{"compound": "MnAs2O4", "space_group": "P42/mbc", "method": "DFT (r2SCAN)", "magnetic moment [μB per atom]": 0.00}
{"compound": "Zr2(CN2)N2", "space_group": "P63/mmc, no. 194", "method": "DFT (r2SCAN)", "magnetic moment [μB per atom]": 0.00}
{"compound": "Co3Rh", "space_group": "Fm-3m, no. 225", "method": "DFT (r2SCAN)", "magnetic moment [μB per atom]": 1.74}
{"compound": "ordered FeGa1.5Al2.5", "space_group": "Cm, no. 8", "method": "DFT (r2SCAN)", "magnetic moment [μB per atom]": 0.00}
{"compound": "BaCu4O5", "space_group": "I4/mmm, no. 139", "method": "DFT (r2SCAN)", "magnetic moment [μB per atom]": 0.00}
{"compound": "Ag2TaNbTe5", "space_group": "C2/m", "method": "r2SCAN+rVV10", "magnetic moment [μB per atom]": 0.00}
{"compound": "ScCr3As3", "space_group": "C2/m, no. 12", "method": "r2SCAN+rVV10", "magnetic moment [μB per atom]": 0.00}
{"compound": "BaPbCr2O5", "space_group": "Pnma, no. 62", "method": "r2SCAN+U", "magnetic moment [μB per atom]": 0.00}
{"compound": "FeGa2Sn", "space_group": "P42/mnm, no. 136", "method": "DFT (r2SCAN)", "magnetic moment [μB per atom]": 0.25}
{"compound": "TaCo3", "space_group": "P63/mmc, no. 194", "method": "DFT (r2SCAN)", "magnetic moment [μB per atom]": 0.00}
{"compound": "SrAg2Bi4", "space_group": "P-3m1, no. 164", "method": "DFT (r2SCAN)", "magnetic moment [μB per atom]": 0.00}
{"compound": "Mn7Si2O18", "space_group": "P42/mnm, no. 136", "method": "r2SCAN+U", "magnetic moment [μB per atom]": 0.00}
{"compound": "MgHf2O5", "space_group": "Cmcm", "method": "DFT (r2SCAN)", "magnetic moment [μB per atom]": 0.00}
{"compound": "MgMn3CoNi3", "space_group": "Pmmm, no. 47", "method": "DFT (r2SCAN)", "magnetic moment [μB per atom]": 1.75}
{"compound": "full-Heusler Co2FeSi", "method": "r2SCAN+rVV10", "magnetic moment [μB per atom]": 1.50, "experimental value": "saturation moment per atom 1.48 μB (1.8 K, SQUID magnetometry)"}
{"compound": "CaBi2TeSe3", "space_group": "Pnma, no. 62", "method": "DFT (r2SCAN)", "magnetic moment [μB per atom]": 0.00}
{"compound": "BaZrNbSe5", "space_group": "P1, no. 1", "method": "DFT (r2SCAN)", "remark": "the magnetic order is undecided", "magnetic moment [μB per atom]": 0.01}
{"compound": "VSbF8", "space_group": "P-1, no. 2", "method": "r2SCAN+U", "remark": "the magnetic order is undecided", "magnetic moment [μB per atom]": 0.20}
{"compound": "Mn2ZrS4", "space_group": "P4122", "method": "r2SCAN+rVV10", "magnetic moment [μB per atom]": 0.00}
{"compound": "NbMnAuSnSi", "space_group": "Pmc21, no. 26", "method": "DFT (r2SCAN)", "magnetic moment [μB per atom]": 0.00}
{"compound": "NiTi2NbN5", "space_group": "Cm, no. 8", "method": "DFT (r2SCAN)", "remark": "the magnetic order is undecided", "magnetic moment [μB per atom]": 0.22}
{"compound": "WIr3Si4", "space_group": "P-6m2", "method": "DFT (r2SCAN)", "magnetic moment [μB per atom]": 0.00}
{"compound": "Y3ZrO6", "space_group": "R-3", "method": "DFT (r2SCAN)", "magnetic moment [μB per atom]": 0.00}
{"compound": "Zn2GeN2", "space_group": "Cm, no. 8", "method": "DFT (r2SCAN)", "magnetic moment [μB per atom]": 0.00}
{"compound": "Lu2Fe3Ru", "space_group": "P63/mmc, no. 194", "method": "DFT-PBEsol", "magnetic moment [μB per atom]": 0.00}
{"compound": "Mn2VSi", "space_group": "Fm-3m", "method": "DFT (r2SCAN)", "magnetic moment [μB per atom]": 0.25}
{"compound": "Sc(AsF6)F2", "space_group": "P212121", "method": "r2SCAN+rVV10", "magnetic moment [μB per atom]": 0.00}
{"compound": "Lu2SnO4", "space_group": "Pmmn, no. 59", "method": "r2SCAN+rVV10", "magnetic moment [μB per atom]": 0.00}
{"compound": "Sr6Ge", "space_group": "Pm, no. 6", "method": "DFT (r2SCAN)", "magnetic moment [μB per atom]": 0.00}
{"compound": "SrTiNb2N5", "space_group": "Immm", "method": "DFT (r2SCAN)", "magnetic moment [μB per atom]": 0.00}
{"compound": "Co5Ni4C", "space_group": "Immm, no. 71", "method": "DFT (r2SCAN)", "magnetic moment [μB per atom]": 1.07}
{"compound": "Cu3MoO6", "space_group": "P-1, no. 2", "method": "DFT (r2SCAN)", "magnetic moment [μB per atom]": 0.00}